Simulation summary

Task: estimate the PBEsol result for rhombohedral ordered Sc₀.₇₅In₀.₂₅N (R3̄m).
Answer: electron effective mass m* 0.41 m0

When TiBaO3 (Amm2) is measured, the refractive index is 2.395 (orthorhombic, at 589 nm, least principal value). When TiBaO3 (P4mm) is measured, the electronic permittivity is 5.76 (square of refractive index).
Task: estimate the PBEsol result for orthorhombic TiBaO₃ (Amm2).
Answer: mean clamped-ion dielectric constant 5.615 and n_∞ (orientational average) 2.369

Task: estimate the r²SCAN+rVV10 result for rhombohedral ordered Sn₀.₄Si₀.₆C (R3m) (lattice parameters set to Ge₂Si₃C₅ values).
Answer: near-Fermi-level density of states (DOS, window half-width ≈ 0.2 eV) 0.149 states/eV per atom

Task: estimate the LDA result for hexagonal NiPdCo₂As₂ (P6̄2m) (remark: doubtful).
Answer: near-Fermi-level density of states (DOS, window half-width ≈ 0.4 eV) 0.761 states/eV per atom

Task: estimate the MACE-MPA-0 (machine-learned potential) result for tetragonal IrCo₂ (I4/mmm) (remark: not the ground state).
Answer: E_form 0.07 eV/atom

Q: What does r²SCAN give for cubic In₃Li (Pm3̄m)?
A: The volumetric mass density is 6.375 g/cm^3, the average nearest-neighbor distance ⟨d_NN⟩ is 3.187 Å, the lattice parameter a is 4.507 Å and the average distance from the In site to its 12 nearest neighbors is 3.187 Å.

Q: What does LDA give for trigonal ordered Sn₀.₂₅Ge₀.₇₅ (P3̄m1) (+1.6% equibiaxial strain in (0001)) (remark: without LO-TO splitting)?
A: The highest-frequency Γ mode without LO–TO splitting is 272 cm⁻¹.

Task: estimate the PBEsol result for monoclinic Al₄SnZnO₈ (C2/m).
Answer: volumetric mass density 4.705 g/cm^3, average nearest-neighbor distance ⟨d_NN⟩ 1.894 Å, lattice parameter a 10.09 Å, cell length b 6.019 Å, unit-cell edge length c 5.810 Å and β (conventional cell) 122.8 deg

Task: estimate the r²SCAN+D3(BJ)+SOC result for HfTa2Si3C6 (P3m1) (on the lattice of Ta2VSi3C6).
Answer: near-Fermi-level density of states (DOS, window half-width ≈ 0.4 eV) 0.169 states/eV per atom

As measured, unstrained MnHg (Pm-3m) has an ordered moment of 3.7 μB (powder, for Mn, neutron diffraction).
Task: estimate the BLYP result for tetragonal MnHg (P4/mmm) (lattice parameters set to PtMn values).
Answer: near-Fermi-level density of states (DOS, window half-width ≈ 0.4 eV) 0.786 states/eV per atom and largest single-site spin moment (m_max) 3.181 Bohr magnetons

In the lab, unstrained PdSn (Pnma) shows a volume of 18.74 Å³/atom (diffraction).
Q: What does r²SCAN give for PdSn (Pnma) (+2% biaxial strain in the (100) plane)?
A: The atomic volume is 19.8 Å^3/atom.

Task: estimate the BLYP result for tetragonal Al₄CuRh (I422) (+2% strain along the [001] axis, no transverse cell relaxation).
Answer: theoretical bandgap 0.00 eV

Q: What does PET-OMat-S+D3(BJ) (machine-learned potential) give for tetragonal SnPbCs₂I₆ (P4/m)?
A: The atomic volume is 47.2 Å^3/atom.

Task: estimate the PBEsol0 result for a 2D sheet of SnS₂ (uniaxially strained by +4% along a shortest lattice vector).
Answer: theoretical bandgap 2.81 eV

Task: estimate the r²SCAN+rVV10 result for trigonal Ni₃CoSi₂ (P3̄m1) (remark: doubtful: the average over energy may be far from the value at the Fermi level itself, and can even change the other way).
Answer: near-Fermi-level density of states (DOS, window half-width ≈ 0.2 eV) 0.546 states/eV per atom

Task: estimate the PET-OMat-S (machine-learned potential) result for trigonal NbTaHfC₃ (P3̄m1) (P3̄m1-ordered, unlike-pair fraction 0%).
Answer: E_form -0.74 eV/atom